First-principles data

orthorhombic Na2CuP in Cmcm, orthorhombic / rev-vdW-DF2 / atomic volume: 19 Å³/atom [observed: volume = 20.05 Å³/atom (diffraction)]
Ba2AuPF2 in P63/mmc / r²SCAN / atomic volume: 23 Å³/atom